At the PBEsol level, CsLiHgF6 in P312 shows a density of electronic states g(E) within roughly 0.2 eV on either side of the Fermi level of 1.102 states/eV per atom. At the r2SCAN level, Ag₂CuSiTe₄ in I-42m shows a volume per atom of 29 Å^3/atom. According to MACE-MPA-0 (machine-learned potential), Ba2Cu2HfSeS4 in C2/m has an E_form of -1.4 eV atom⁻¹. According to EAM (force field), Co2NiAl in P4/mmm (at 3 GPa) (remark: doubtful: it relaxed to a cell whose proportions differ from the given one's by over 8%) has a lowest zone-center optical phonon frequency (negative if imaginary) of 186.7 cm⁻¹. At the r²SCANh+SOC level, Pb₄Ta₂O₉ in P6₃/m shows a calculated bandgap energy of 3.5 eV. At the PBEsol level, BN in F-43m shows an average lattice thermal conductivity at room temperature of 893.4 W/m-K and a direction-averaged lattice contribution to the thermal conductivity at room temperature with every element isotopically pure of 1891 W/m-K. As measured, it has a thermal conductivity of 760 W/(m K) (300 K). According to PBEsol, A15 Mo₃Sn (under biaxial strain of -3% in the (001) plane, other dimensions fixed) has a density of electronic states g(E) within roughly 0.2 eV on either side of the Fermi level of 0.564 states/eV per atom, an E_strained − E_unstrained of 56.89 meV/atom and an average in-plane stress (tensile positive) of -20.28 GPa. According to LDA, MnAgZnIn in P4mm (under uniaxial strain of -2.25% in the [110] direction) has a magnetic moment per atom of 0.8 μ_B/atom. According to PBEsol, Mg₂Os₂P in P4/mbm has a bulk modulus of 157 GPa. According to PET-MAD-S 1.6 (machine-learned potential), PNO in I2₁2₁2₁ (under biaxial strain of +2% in the (010) plane) (remark: without LO-TO splitting) has a highest optical phonon frequency at Γ of 1262 cm⁻¹. At the GFN1-xTB (tight binding) level, Al₄NPAs₂ in Amm2 shows a lowest zone-center optical phonon frequency (negative if imaginary) of 51.95 cm⁻¹. According to optB88-vdW, ZnInGaGeN₄ in Pm has a volume per atom of 13 Å^3/atom.